crystal; space group; case; theory; remark; result; expt.
ordered In0.5Al0.5P0.5As0.5; No. 24; point defect Sn_Al, 1/8 substitution; DFT (r2SCAN); -; substitutional energy 2.2 eV; -
MoAl5; P6322; Mg substituting for Al (site 3 of 3), 1 in 40; hybrid DFT (HSE06); -; density of electronic states g(E) within roughly 0.4 eV on either side of the Fermi level 0.149 states/eV per atom; -
BaWO4; No. 15; point defect Ge_O, 1/16 substitution; vdW-DF-cx; -; "calculated maximum gap around the Fermi energy 1.516 eV; calculated electronic gap between occupied and empty levels 0.989 eV"; -
Zr2S; No. 194; neutral point defect V_Zr, in the sulfur-rich limit, using a cell of 24 atoms; DFT (r2SCAN); -; defect formation energy 1.3 eV; -
LaAuCuGa2 (110) surface; No. 129; film 6.5 angstroms in thickness; hybrid DFT (HSE06); -; calculated VBM–CBM gap 0.0 eV; -
ordered GaSe0.5S0.5; -; point defect I_Se in a sheet, 1/8 substitution; r2SCAN+D4; doubtful; conduction band minimum below the vacuum level 4.1 eV; -
TiCl2; No. 160; isolated sheet, 4-layer-thick film; DFT (LDA); -; conduction band minimum below the vacuum level 3.6 eV; -
CuGaGe (110) surface; No. 216; film 10.2 angstroms in thickness; DFT (r2SCAN); -; calculated VBM–CBM gap 0.0 eV; -
Mo3Co2NiSi3 (11-20) surface; No. 156; film 5.7 angstroms in thickness; PET-OMat-S (machine-learned potential); -; surface formation energy 1.8 J m-2; -
As3Se2; No. 12; -; DFT (LDA); -; density of electronic states g(E) within roughly 0.4 eV on either side of the Fermi level 0.411 states/eV per atom; -
Na2Li2IrO4; C2/m; -; mTASK; -; largest on-site spin moment 0.660 μ_B; -
ordered In0.4Ga0.6P (100) surface; No. 119; film 7.9 angstroms in thickness; PET-OMat-S (machine-learned potential); -; surface formation energy 0.6 J m-2; -
MnGa3; No. 136; -; MACE-MPA-0 (machine-learned potential); -; "C44 57.97 GPa; VRH Poisson's ratio 0.279; aggregate compressional wave velocity VP 4.681 km s⁻¹; vt (polycrystal) 2.591 km s⁻¹; elastic Debye temperature θD 336.2 K"; -
CsAlBiH; P3m1; -; evGW0@PBEsol; -; calculated VBM–CBM gap 1.2 eV; -
Pt3Ag7; -; (110) slab, approximately 9 Å thick, {111} in cubic notation, with copper replacing the outermost silver; DFT (LDA); doubtful; density of electronic states g(E) within roughly 0.2 eV on either side of the Fermi level 0.526 states/eV per atom; -
MgPSe3; No. 148; -; rVV10; -; atomic volume 24 Å3/atom; volume = 23.91 Å³/atom (diffraction)